Simulation summary

PET-MAD-S 1.6 (machine-learned potential) gives InAlSb2 (space group Ima2) an energy relative to the ordered P-4m2 structure of 2.063 meV atom⁻¹.

MACE-MPA-0 (machine-learned potential) gives Zn5MgS6 (space group R3, no. 146) a bulk modulus B_0 of 66 GPa.

rev-vdW-DF2 predicts that Bi2SbGaTe6 (space group Cm, no. 8) (+1% equibiaxial strain in (100)) (remark: doubtful) has a near-Fermi-level density of states (DOS, window half-width ≈ 0.2 eV) of 0.147 states/eV per atom.

MACE-MPA-0 (machine-learned potential) predicts that ordered Sn1.5Ge0.5C (space group Cm, no. 8) (remark: without LO-TO splitting) has a highest Γ-point phonon frequency of 498 cm⁻¹.

PBE predicts that orthorhombic zinc germanium dinitride (space group Pna21, no. 33) (-1.5% equibiaxial strain in (100)) has a volume of 11.5 Å^3/atom. Experimentally, unstrained ZnGeN2 (Pna21) has a volume of 11.40 Å³/atom (diffraction).

r²SCAN gives ZrRh (space group Pm-3m) (remark: without LO-TO splitting) a highest Γ-point phonon frequency of 160 cm⁻¹.

LDA predicts that a sheet of SnBiInTe4 (-0.75% biaxial strain in its plane) (remark: doubtful: the gap is so narrow that the bands may be inverted) has a directional harmonic mean hole mass ⟨1/m_h*⟩⁻¹ of 0.228 m_0.

CHGNet 0.3.0 (machine-learned potential) gives CoRh (space group R-3m, no. 166) ([11-20] axis strained uniaxially by +2%) a strain energy per atom of 1.933 meV atom⁻¹ and a σ (uniaxial, tension positive) of 2.225 GPa.

PBE+D3(BJ) gives ordered Cd0.25Zn0.75Te (space group Cm, no. 8) a computed smallest direct gap of 1.098 eV.

PW91 gives PdCo2Si6 (space group Immm, no. 71) a near-Fermi-level density of states (DOS, window half-width ≈ 0.2 eV) of 0.282 states/eV per atom.

PBEsol predicts that VSi (space group Cmmm, no. 65) (same cell size and shape as TiSi) (remark: without LO-TO splitting) has a highest Γ-point phonon frequency of 336 cm⁻¹.

PET-OMAD-S (machine-learned potential) predicts that Bi2SnTe4 (space group I-4m2, no. 119) (at a pressure of 2 GPa) has a volume of 32.4 Å^3/atom.